Calculated properties

Crystal & Space group & Theory & Theoretical VBM–CBM gap [eV] & lab value \\
\hline
hexagonal LaCl3 & - & DFT-PBEsol & 4.03 & band gap 7.0 eV \\
ScAl3N4 & P3m1 & DFT-PBE & 3.01 & - \\